DFT results

scandium molybdenum carbide ScMoC$_{2}$ (space group P6$_{3}$/mmc) / GGA-PBEsol / density of electronic states g(E) within roughly 0.2 eV on either side of the Fermi level 0.622 states/eV per atom
IrRuCo$_{2}$ intermetallic (space group P4/mmm), on the lattice of TaRuCo2 / LDA (VWN) / density of electronic states g(E) within roughly 0.2 eV on either side of the Fermi level 1.421 states/eV per atom / ⟨v$_{F}$⟩ 3.603 10⁵ m/s / spin polarisation near the Fermi level -2.67 % / maximum site-projected spin moment 0.889 μB
vanadium cobalt nickel silicide VCoNiSi$_{6}$ (space group I4mm), +3% biaxial strain in the (001) plane, other dimensions held / revTPSS / density of electronic states g(E) within roughly 0.2 eV on either side of the Fermi level 0.364 states/eV per atom
TiReSe4 (space group P-6m2) / LDA / density of electronic states g(E) within roughly 0.2 eV on either side of the Fermi level 0.752 states/eV per atom / maximum site-projected spin moment 0.000 μB
zirconium titanium palladium silicide Zr$_{2}$TiPdSi$_{4}$ (space group Pm), +4.5% uniaxial strain along [001], other dimensions held / GGA-PBEsol / density of electronic states g(E) within roughly 0.2 eV on either side of the Fermi level 0.423 states/eV per atom / strain energy per atom 15.45 meV/atom / tension-positive uniaxial stress 6.625 GPa
hcp cobalt metal (space group P6$_{3}$/mmc), +1% uniaxial strain along [0001] / GGA-PBE / density of electronic states g(E) within roughly 0.2 eV on either side of the Fermi level 0.835 states/eV per atom / ⟨v$_{F}$⟩ 3.822 10⁵ m/s / spin polarisation near the Fermi level -64.95 % / maximum site-projected spin moment 1.681 μB; vs measured: unstrained Co (P63/mmc): ordered moment 1.71 μB (powder, for Co)
InVP2I2 (space group P-6m2, No. 187) / optB88-vdW / density of electronic states g(E) within roughly 0.2 eV on either side of the Fermi level 0.449 states/eV per atom
tungsten molybdenum carbide W$_{3}$MoC$_{4}$ (space group Imm2), -0.75% uniaxial strain along [100] / optB88-vdW / density of electronic states g(E) within roughly 0.2 eV on either side of the Fermi level 0.156 states/eV per atom